Computed values

With HSE06+D3(BJ), we obtain for Sc2CF2 (R-3m) a mean atomic volume of 12.7 Å3/atom.

When GeP (C2/m) is measured, the band gap is 0.9 eV. With HSE06+D3(BJ), we obtain for GeP (R-3m) a calculated E_gap of 0.00 eV.

Experiment gives unstrained CdTe (cubic, F-43m) a density of 5.86 g/cm³. With DFT-r2SCAN, we obtain for zincblende CdTe (F-43m) (-2% (110) biaxial strain) a ρ of 5.774 g/cm^3, an avg. NN distance r_NN of 2.814 Å, a shortest center-to-vertex distance in the Te coordination polyhedron of 2.814 Å, a maximum distance from Te to its first-shell neighbors of 2.828 Å and an out-of-plane strain ε_⊥ for the (110) orientation of 1.936 %.

With r2SCAN+rVV10, we obtain for Ge4As7N (R3) an average DOS within approximately ±0.4 eV of the Fermi level of 0.331 states/eV per atom.

Calculations on Hf2NiAl3 (R-3m) with DFT-r2SCAN yield a phonon-induced electrical resistivity parallel to the basal plane at 300 K of 33.35 uOhm cm, a phonon-limited resistivity along the c axis at 300 K of 21.06 uOhm cm, a total EPC strength λ of 0.341 and a mean free path of electrons at 300 K of 5.404 nm.

Calculations on Ti3MgC (Pm-3m) with DFT-PBEsol (remark: without LO-TO splitting) yield a maximum zone-center phonon frequency (no LO-TO splitting) of 654 cm⁻¹.

With r2SCAN+D3(BJ), we obtain for ZrTa3Si4Te4 (I4mm) (+2.4% biaxial strain in the (001) plane) an average DOS within approximately ±0.4 eV of the Fermi level of 0.359 states/eV per atom, an energy difference ΔE with respect to the unstrained lattice of 15.69 meV atom⁻¹ and an average in-plane stress (tensile positive) of 4.804 GPa.

Calculations on Mg2Ti2Au2AgZn (P-4m2) with DFT-PBEsol (remark: without LO-TO splitting) yield a maximum zone-center phonon frequency (no LO-TO splitting) of 283 cm⁻¹.

Calculations on Ta3Ir2NiZnAl2 (Amm2) with DFT-PBEsol yield a mean atomic volume of 14.9 Å3/atom.

With DFT-HSE06, we obtain for ZrCrN (P4/nmm) a mean atomic volume of 12.0 Å3/atom.

Calculations on LaCuRhGe2 (I-4m2) with DFT-PBEsol (remark: without LO-TO splitting) yield a maximum zone-center phonon frequency (no LO-TO splitting) of 231 cm⁻¹.

With SevenNet-l3i5+D3(BJ) (machine-learned potential), we obtain for SeS2 (P1) a lowest q = 0 optical phonon frequency ν_opt (minus sign if imaginary) of 29.28 cm⁻¹.

Calculations on VMoN (P4/nmm) with SevenNet-0 (machine-learned potential) (remark: without LO-TO splitting) yield a maximum zone-center phonon frequency (no LO-TO splitting) of 399 cm⁻¹.

With DFT-PBEsol, we obtain for ordered Cs1.5Rb0.5AuAs0.5P0.5 (Pm) (in the unit cell of Cs3KAu2AsP) a calculated min. direct gap of 0.775 eV.

With DFT-PBEsol, we obtain for BaGaAlTe4 (P4/nbm) (remark: doubtful) a static dielectric constant ε_0 of 11.9.

Calculations on CaZrPt2Al (I-4m2) with DFT-r2SCAN yield a calculated E_gap of 0.00 eV.

With Stillinger-Weber (force field), we obtain for ordered Cd0.25Zn0.75S (Amm2) (+1.6% (001) biaxial strain) a mean atomic volume of 21.4 Å3/atom.

With DFT-HSE06, we obtain for Al2AsSbO8 (Cmmm) a calculated E_gap of 3.80 eV.

Calculations on Sn6S5Te (C2/m) with DFT-r2SCAN yield a heat of formation of -0.37 eV/atom.

Calculations on Ba2AlTe4 (P2_1/m) with DFT-r2SCAN yield an average DOS within approximately ±0.4 eV of the Fermi level of 0.083 states/eV per atom.

With DFT-r2SCAN, we obtain for Mn2CoZn (P4mm) (-0.75% (100) biaxial strain) (remark: without LO-TO splitting) a maximum zone-center phonon frequency (no LO-TO splitting) of 258 cm⁻¹.

Calculations on ZrPtO4 (I4_1md) with WC (remark: without LO-TO splitting) yield a maximum zone-center phonon frequency (no LO-TO splitting) of 759 cm⁻¹.

With DFT-r2SCAN, we obtain for SrIrNiZn (R3m) a ρ_0λ within the basal plane of 12.85 10⁻¹⁶ Ω m² and a ρλ along the c-axis of 55.01 10⁻¹⁶ Ω m².

Calculations on AgCuHgGeSe4 (I-4) (+0.5% biaxial strain in the (100) plane) with DFT-r2SCAN yield a mean atomic volume of 24.9 Å3/atom.